Calculated properties

formula & space group & system & functional & remark & result & experimental value \\
\hline
MoCs$_2$F$_5$ & #123 & neutral Cs$_{i}$ center, 32-atom host supercell & TM & doubtful & cell spin magnetic moment 0.004 Bohr magnetons; maximum local spin moment 2.291 Bohr magnetons & - \\
Sc8TiC6 & P1 & close pair & PBEsol & doubtful: the cell, or its vacuum, may be too small for this result & energy change ΔE on forming the pair from isolated defects -0.043 eV & - \\
SrGa2B2O7 & Cmcm & neutral Ga vacancy, 48-atom cell, from the pure elements & PBEsol+D3(BJ) & doubtful: it includes the strain energy of another functional's geometry & formation enthalpy 10.45 eV & - \\
D1a Ni$_4$W & - & (101) surface plane, slab thickness = 11.9 Å & HISS & - & computed electronic band gap 0.00 eV & - \\
Y3Rh2AgIn3 & P-62m & Pb substituting for In, 11.1% Pb & HSE06 & - & density of states within about 0.4 eV of the Fermi energy 0.478 states/eV per atom & - \\
GaZn$_2$CaSi & #119 & - & PBEsol & - & density of states within about 0.4 eV of the Fermi energy 0.248 states/eV per atom & - \\
ordered Ba$_{0.5}$Sr$_{0.5}$ZnSi$_{0.5}$Sn$_{0.5}$ & #156 & (11$\bar{2}$0) surface plane, slab thickness = 8.9 Å & PBEsol & - & E$_{vac}$ − E$_{VBM}$ 3.38 eV & - \\
perovskite SnCdO$_3$ & - & - & N12 & - & computed maximum gap around the Fermi energy 1.116 eV; computed energy gap between occupied and unoccupied states 1.116 eV & band gap 3.0 eV (powder) \\
graphite (C) & P63/mmc & Co substituting for C (site 1 of 2), 6.25% Co & PBEsol+DMFT & - & largest local d moment surviving at long times in the paramagnet 0.316 Bohr magnetons; largest unscreened (instantaneous) d-shell local moment 1.419 Bohr magnetons & - \\
Ru$_2$Y$_2$BSi$_2$ & #12 & C$_{B}$ center, 1 of 4 replaced & r2SCAN & - & substitutional energy 0.21 eV & - \\
BeBaPH & #156 & (11$\bar{2}$0) surface plane, slab thickness = 13.9 Å & HISS & - & E$_{vac}$ − E$_{VBM}$ 4.23 eV & - \\
Hf$_2$PbBaO$_6$ & #44 & F$_{O}$ center (site 1 of 3), 1 of 18 replaced & PBEsol & - & computed maximum gap around the Fermi energy 3.282 eV; computed energy gap between occupied and unoccupied states 0.000 eV & - \\
NiFe$_2$Mn & #99 & Cu$_{Ni}$ center, 1 of 9 replaced & r2SCAN & doubtful & cell spin magnetic moment 80.09 Bohr magnetons & - \\
Al$_4$Sc$_3$YN$_8$ & #8 & neutral V$_{Sc}$ center (site 3 of 3), relative to the pure elements, supercell of 64 atoms & PET-MAD-S 1.6 (machine-learned potential) & - & formation enthalpy 8.65 eV & - \\
Ga$_3$NiPt$_4$Y$_2$ & #21 & Al$_{Pt}$ center (site 2 of 3), 1 of 12 replaced & SG4 & - & density of states within about 0.4 eV of the Fermi energy 0.592 states/eV per atom & - \\
Ni$_4$MoTiSi$_9$ & #8 & - & HSE06 & - & density of states within about 0.4 eV of the Fermi energy 0.292 states/eV per atom & - \\
FeLa$_2$LiO$_6$ & #148 & S$_{Fe}$ center, 1 of 4 replaced & r2SCAN & not the ground state & computed energy gap between occupied and unoccupied states 0.000 eV & - \\
ScPt4Al3 & R-3m & - & HSE06 & - & density of states within about 0.4 eV of the Fermi energy 0.255 states/eV per atom & - \\
Pb$_6$MgS$_7$ & #12 & - & r2SCAN & - & cell volume per atom 25.6 A^3/atom & - \\
AlGaCu & #129 & (101) surface plane, slab thickness = 9.9 Å & GAM & - & computed electronic band gap 0.00 eV & - \\
La4CSe3 & P2/c & (010) surface, 8.4 Å film & PBEsol & - & work function Φ 2.83 eV & - \\
SbBO3 & - & Zn substituting for Sb in a sheet, 1 in 6 & BEEF-vdW & doubtful: it includes the strain energy of another functional's geometry & substitutional energy 2.06 eV & - \\
ordered SrZn$_2$Sn$_{0.25}$Ge$_{0.25}$Si$_{1.5}$ & #121 & - & PBEsol & - & cell volume per atom 19.4 A^3/atom & - \\
InSbSe$_3$ & - & ultrathin sheet & TPSS & - & E$_{vac}$ − E$_{VBM}$ 5.28 eV & - \\